Simulation summary

r2SCAN run on bridgmanite (MgSiO3) [Pnma] finished: electronic permittivity by r2SCAN = 3.18 [observed: MgSiO3 (Pbca): electronic permittivity = 2.66 (along c, 60 K, polarised infrared reflectance)]
isotropic Eliashberg theory in r²SCAN run on Pr2Ni2Cd [P4/mbm] finished: superconducting temperature by isotropic Eliashberg theory = 0.6 K